Simulation summary

Calculations on iron orthogermanate (space group #227) with hybrid DFT (HSE06) (remark: in its own antiferromagnetic order) yield a magnetization M of 0.00 μB/atom.
Calculations on MoPt2-type VPt2 (space group #71) with BLYP yield a magnetization M of 0.00 μB/atom.
With SCAN, we obtain for hcp Ho (space group P63/mmc) (remark: 4f moments left out) a magnetization M of 0.22 μB/atom. Measurements on it find a saturation moment per atom of 10.3 μB (observed saturation moment).
Calculations on C14 ScFe2 (space group #194) with r²SCAN0 yield a magnetization M of 1.35 μB/atom. As measured, ScFe2 (P63/mmc) has a net moment of 0.773 μB/atom (at 4 K, from magnetisation isotherms, on a powder).
Calculations on MnNi (space group #123) with vdW-DF-cx (remark: in its own antiferromagnetic order) yield a magnetization M of 0.00 μB/atom.
With RPBE, we obtain for Mn3Al2Si3O12 (space group Ia-3d) (remark: in its own antiferromagnetic order) a magnetization M of 0.00 μB/atom.
With hybrid DFT (HSE06), we obtain for epsilon-iron monosilicide (remark: in its own antiferromagnetic order) a magnetization M of 0.00 μB/atom. When FeSi (phase not stated) is measured, the saturation moment per atom is 0.1 μB (5 K, disordered alloy, per Fe atom, magnetisation measurements).
Calculations on MgCu2-type ZrZn2 with RPBE yield a magnetization M of 0.32 μB/atom. In experiments on it, the saturation moment per atom is 0.0567 μB (cubic Laves C15, extrapolated to zero temperature and zero field).
With rev-vdW-DF2, we obtain for YFe3 (space group #166) a magnetization M of 1.28 μB/atom. In the lab, it shows a saturation moment per atom of 1.31 μB.
With PBE+D3, we obtain for BaGd2ZnO5 (space group #62) a magnetization M of 0.00 μB/atom.
Calculations on LaV2Al20 (space group #227) with r²SCAN+D3 yield a magnetization M of 0.00 μB/atom.
With DFT-PBE, we obtain for cubic Laves phase GdIr2 a magnetization M of 2.34 μB/atom. In the lab, it shows a saturation moment per atom of 2.3 μB (MgCu2 type, 0 K).